DFT results

WC gives BaCd2O3 in P-3m1 a mean electron effective mass of 0.22 m_e.
MACE-MPA-0 (machine-learned potential) predicts that Ta2GaC in R3m has a formation energy of -0.53 eV/atom.
DFT-PBEsol gives RbMgInF₄ in I4mm, tetragonal a hole mass (harmonic mean over directions) of 1.002 m_e.
r²SCAN+SOC predicts that KAgAlF₆ in C2, monoclinic has a volume of 15.8 Å³/atom.
PET-OMat-S+D3(BJ) (machine-learned potential) predicts that MgZn3S2Se2 in Cmm2 has a volume of 21.7 Å³/atom.
DFT-r2SCAN gives W2CrMo3 in Amm2 (remark: doubtful: the reference from which the result counts may be unsound) a formation energy of 0.09 eV/atom.
DFT-HSE06 predicts that NbTaCN in P31m, trigonal has a density of states within about 0.4 eV of the Fermi level of 0.264 states/eV per atom.
DFT-PBEsol gives CsKAuSb in Ama2, orthorhombic (remark: doubtful) a mean electronic relative permittivity of 7.713 and a long-wavelength refractive index (mean over directions) of 2.777.
PET-OMAD-S (machine-learned potential) gives TiNb2CN2 in P-3m1 a bulk modulus of 277 GPa.
DFT-r2SCAN predicts that BaZnSi₃ in I-4m2, tetragonal has a density of 4.631 g/cm³, a mean distance to the nearest neighbour of 2.692 Å, a lattice constant a of 4.668 Å, a lattice constant c of 9.445 Å and a mean distance from the Si site to its first shell of neighbours of 2.574 Å.
MACE-MPA-0 (machine-learned potential) predicts that bismuth tantalate (BiTaO₄) in P2/c, monoclinic has a volume of 14.0 Å³/atom. Measurements on BiTaO4 (Pnna) find a volume of 13.72 Å³/atom (diffraction).
DFT-r2SCAN gives CaPd₂AsP₃ in Imm2, orthorhombic (ε_biax = +2.4% in the (001) plane) a lattice constant a of 5.586 Å, a lattice constant b of 7.235 Å, a lattice constant c of 7.098 Å, a density of 4.871 g/cm³, a mean distance to the nearest neighbour of 2.394 Å and a shortest distance from Pd to its first shell of neighbours of 2.369 Å.
DFT-PBEsol predicts that GaAl₂B₂P₅ in R3m, rhombohedral has a bulk modulus of 104 GPa.
HSEsol gives parascandolaite (potassium magnesium trifluoride) ([001]–[110] shear strain: +2.25%) a calculated smallest direct gap of 9.813 eV, an energy relative to the unstrained cell of 0.990 meV/atom and a shear stress of 1.128 GPa.
DFT-HSE06 predicts that InAl₃P₃Sb in P3m1, trigonal has a volume of 23.8 Å³/atom.
MACE-MPA-0 (machine-learned potential) gives MoFe₃Si₂ in P4/mmm, tetragonal an elastic constant C44 of 139.1 GPa, a Poisson's ratio (Hill average) of 0.261, a longitudinal speed of sound in a polycrystal of 7.027 km/s, a transverse speed of sound in a polycrystal of 3.995 km/s and an elastic Debye temperature of 594.4 K.
DFT (LDA) gives Ca2Cu2SiGe in P-6m2 a formation energy of -0.46 eV/atom.
PET-OMAD-S (machine-learned potential) gives SrMg₂SbBi in P3m1, trigonal a lowest optical phonon at the zone centre (negative if imaginary) of 63.70 cm⁻¹, a mean lattice thermal conductivity at 300 K of 3.017 W/(m K), a lattice thermal conductivity across the c axis at 300 K of 3.166 W/(m K), a lattice thermal conductivity along the c axis at 300 K of 2.718 W/(m K) and a mean lattice thermal conductivity at 300 K with a single isotope of each element of 3.039 W/(m K).
r²SCAN+D3(BJ)-ATM predicts that SrMgPtGe₂ in I-4m2, tetragonal has a formation energy of -0.72 eV/atom.
DFT-PBEsol predicts that Rb2SrMgSb2 in P-4m2 has a shear modulus (Hill average) of 10.38 GPa, a Young's modulus (Hill average) of 26.50 GPa, an elastic constant C11 of 37.35 GPa, an elastic constant C12 of 11.04 GPa and an elastic constant C13 of 12.40 GPa.
optB86b-vdW predicts that PtTe2 in P-3m1 has a density of states within about 0.2 eV of the Fermi level of 0.430 states/eV per atom and a mean Fermi velocity of 5.665 10⁵ m/s.
optB88-vdW predicts that Hf2TiSeS5 in P1 (remark: doubtful: it includes the strain energy of another functional's geometry) has a formation energy of -1.71 eV/atom.
EAM (force field) predicts that Ta₅Mo₂ in R-3m, rhombohedral has an elastic constant C44 of 72.27 GPa, a Poisson's ratio (Hill average) of 0.329, a longitudinal speed of sound in a polycrystal of 4.556 km/s, a transverse speed of sound in a polycrystal of 2.300 km/s and an elastic Debye temperature of 297.0 K.
DFT-HSE06 gives Rb4CsH5 in R-3m a calculated band gap of 3.65 eV.